In the lab, Ba(N3)2 (P21/m) shows a = 5.448, b = 4.399, c = 9.613 Å (single crystal, single-crystal X-ray diffraction, on the paper's own axes).
Task: estimate the HSEsol result for Ba(N3)2 (P21/m, monoclinic).
Answer: lattice constant a 5.410 Å, lattice constant b 4.334 Å, lattice constant c 9.523 Å and cell angle β 99.27 degrees

In the lab, CsPbCl3 (Pm-3m) shows a = 5.605 Å (perovskite, high-temperature form, above 47 C).
Task: estimate the revTPSS result for cubic CsPbCl3 (Pm-3m, cubic).
Answer: lattice constant a 5.707 Å

Task: estimate the HSE06+D3 result for NbCo3 (P63mc, hexagonal).
Answer: lattice constant a 4.658 Å and lattice constant c 16.088 Å

Experiment gives PbCl2 (Pnma) a = 7.605 Å (compiled crystal data, on the paper's own axes).
Q: What does vdW-DF-cx give for cotunnite (PbCl2) (Pnma, orthorhombic)?
A: The lattice constant a is 7.527 Å, the lattice constant b is 4.505 Å and the lattice constant c is 9.049 Å.

In the lab, NdB6 (Pm-3m) shows a = 4.11 Å (CaB6 type (D21)).
Task: estimate the PBE0 result for NdB6 (Pm-3m, cubic).
Answer: lattice constant a 4.118 Å

Experiment gives NiF2 (P42/mnm) a = 4.651, c = 3.084 Å (tetragonal).
Q: What does RPBE give for rutile-type NiF2?
A: The lattice constant a is 4.809 Å and the lattice constant c is 3.137 Å.

When HfNiSn (F-43m) is measured, a = 6.08 Å (half-Heusler, synchrotron powder XRD).
Q: What does LAK give for half-Heusler HfNiSn (F-43m)?
A: The lattice constant a is 6.169 Å.

Measurements on YInO3 (P63cm) find a = 6.273, c = 12.256 Å (powder X-ray diffraction).
Task: estimate the r²SCAN+D3 result for hexagonal YInO3 (P63cm, hexagonal).
Answer: lattice constant a 6.271 Å and lattice constant c 12.244 Å

As measured, Na2ZnSn2S6 (Fdd2) has a = 12.951, b = 23.58, c = 7.285 Å (293 K, diffraction, on the paper's own axes).
Q: What does r²SCAN0 give for Na2ZnSn2S6 (Fdd2, orthorhombic)?
A: The lattice constant a is 12.994 Å, the lattice constant b is 23.665 Å and the lattice constant c is 7.318 Å.

In the lab, NaVO3 (C2/c) shows a = 10.543, b = 9.458, c = 5.876 Å (powder XRD, on the paper's own axes).
Task: estimate the SCAN result for alpha-NaVO3 (C2/c, monoclinic).
Answer: lattice constant a 10.566 Å, lattice constant b 9.329 Å, lattice constant c 5.857 Å and cell angle β 109.74 degrees

Q: What does PBE+U give for inverse spinel MgFe2O4 (Imma, orthorhombic)?
A: The lattice constant a is 5.989 Å, the lattice constant b is 5.995 Å and the lattice constant c is 8.446 Å.

Task: estimate the optB86b-vdW result for Mn2Al3Si3O11(OH)3 (P21/m).
Answer: lattice constant a 8.672 Å, lattice constant b 5.773 Å, lattice constant c 9.698 Å and cell angle β 109.09 degrees